First-principles data

Crystal, Symmetry, Case, expt., Method, Remark, Result
Ni₃Cu₃Sn₂, "Pm, No. 6", uniaxial [100] strain of +2%, -, r2SCAN meta-GGA, -, volume 13 Å³ per atom
MoSSe, "P6₃mc, No. 186", uniaxial [11̄00] strain of -0.8%, "MoSSe (Janus 1H monolayer, P3m1): optical gap 1.75 eV (monolayer, 77 K, photoluminescence)", GW (G₀W₀@PBE), doubtful, calculated band gap 0.5 eV
TaNbC, P3m1, -, -, GGA-PBE, -, bulk modulus 240 GPa
ZrSiC₂, "P3m1, No. 156", -, -, r2SCAN meta-GGA, -, energy of formation -0.2 eV per atom
PdNiGeSi, "Pm, No. 6", -, -, r2SCAN meta-GGA, -, volume 14 Å³ per atom
tetragonal La4310, -, uniaxial [001] strain of +1.5%, -, GGA-PBEsol, -, net moment 0.0 μB per atom
Fe₅Co₂Pt₂Pd, "P4/mmm, No. 123", -, -, PET-OMat-S (machine-learned potential), -, energy of formation -0.1 eV per atom
ordered Mg₀.₂Zn₀.₈S₀.₈Se₀.₂, "R3m, No. 160", (0001)-plane biaxial strain: +1.2%, -, PET-MAD-S 1.6 (machine-learned potential), -, volume 21 Å³ per atom
BaAuInAs₂, "P3m1, No. 156", uniaxial [0001] strain of -1.5%, -, MACE-MPA-0 (machine-learned potential), -, "energy relative to the unstrained cell 0.811 meV/atom; uniaxial stress, positive in tension -0.631 GPa"
indium monoselenide, -, sheet, -, GGA-PBE, -, mean electron mass 0.18 electron masses
NbSeSCl₂, -, "sheet, using the NbSeSBr₂ cell parameters", -, GGA-PBE, -, electron affinity 3.8 eV
ScHfMo2Ga2, Amm2, -3% uniaxial strain along [010], -, GGA-PBEsol, -, lattice constant a 8.713 Å; lattice constant b 5.074 Å; lattice constant c 9.194 Å; density 9.066 g/cm³; mean distance to the nearest neighbour 2.687 Å; shortest distance from Mo to its first shell of neighbours 2.433 Å
CsCuTiN2, P-4m2, -, -, PET-MAD-S 1.6 (machine-learned potential), without LO-TO splitting, top optical phonon 517 cm⁻¹
ScGe₂GaSe₅, "P3m1, No. 156", -, -, rVV10, -, energy of formation -0.7 eV per atom
ZrHfSi2, Pmmn, on the lattice of ZrTiSi2, -, GGA-PBE, -, density of states within about 0.2 eV of the Fermi level 0.406 states/eV per atom
zirconium disulfide, -, "sheet, +2% in-plane biaxial strain", -, GGA-PBEsol, -, "energy relative to the unstrained cell 8.258 meV/atom; mean in-plane stress, positive in tension 1.718 N/m"
In₂Ga₃AlAs₆, "P1, No. 1", (001)-plane biaxial strain: +2.4%, -, PET-OMAD-S (machine-learned potential), -, "energy relative to the unstrained cell 11.03 meV/atom; mean in-plane stress, positive in tension 2.920 GPa"
ordered Sc₀.₂₅Ga₀.₂₅Al₀.₅N, "Cm, No. 8", uniaxial [010] strain of -3%, -, PET-MAD-S 1.6 (machine-learned potential), -, "energy relative to the unstrained cell 9.144 meV/atom; uniaxial stress, positive in tension -8.561 GPa"
TaNbSe₅, "Amm2, No. 38", pressure: 0.5 GPa, -, GGA-PBE, -, density of states within about 0.2 eV of the Fermi level 0.584 states/eV per atom
Ir₂Au₂Ga₃Si₃, "Pm, No. 6", using the Ir₂Au₂Ga₃Al₃ cell parameters, -, r2SCAN meta-GGA, -, density of states within about 0.2 eV of the Fermi level 0.301 states/eV per atom
In₂AlAs₃, "P3m1, No. 156", -, -, HSE06@PBE, -, calculated band gap 0.9 eV
Fe4CoPt5, P4/mmm, -, -, r2SCAN meta-GGA, doubtful: it includes the strain energy of another functional's geometry, energy of formation -0.3 eV per atom
RbPb2I5, I4/mcm, -, -, PET-MAD-S 1.6 (machine-learned potential), -, elastic constant C44 7.68 GPa
KO3Br, R3m, -3% biaxial strain in the (0001) plane, "unstrained KO3Br (G0_7 type, R3m): a = 6.02, c = 8.16 Å; unstrained KO3Br (R3m): density 3.27 g/cm³", GGA-PBE, -, lattice constant a 5.867 Å; lattice constant c 9.090 Å; density 3.070 g/cm³; mean distance to the nearest neighbour 1.924 Å; shortest distance from Br to its first shell of neighbours 1.690 Å; longest distance from Br to its first shell of neighbours 1.690 Å